Computed values

W3Ru (#221)
functional: DFT (LDA)
theoretical band gap Eg: 0.00 eV

WGeC2 (#156)
functional: DFT-r2SCAN
in-plane ρλ product: 18.06 10⁻¹⁶ Ω m²
c-axis resistivity scaling figure of merit (ρ0λ): 21.87 10⁻¹⁶ Ω m²

K4HI3 (#221)
functional: DFT-HSE06
theoretical band gap Eg: 4.00 eV

zinc-blende AlAs (F-43m), -2% uniaxial strain along [111]
functional: DFT-PBE
V/N: 23.3 Å³/atom
measured: unstrained AlAs (F-43m): volume 22.67 Å³/atom (diffraction)

YScP2O8 (#119)
functional: DFT-PBE
electron band mass: 3.43 mₑ

HfVGe2 (#123)
functional: SevenNet-0 (machine-learned potential)
remark: not the ground state; without LO-TO splitting
maximum zone-center phonon frequency (no LO-TO splitting): 267 cm-1

LuTl3 (#221)
functional: r2SCAN+rVV10
remark: doubtful
density of states within about 0.2 eV of the Fermi energy: 0.421 states/eV per atom
Fermi velocity averaged over the Fermi surface: 7.678 10⁵ m/s

rutile SnO2 (#136), at 6 GPa
functional: GW (G0W0 from PBE)
theoretical minimum direct energy gap: 2.808 eV
measured: SnO2 (P42/mnm) at ambient pressure: band gap 3.6 eV (300 K, optical)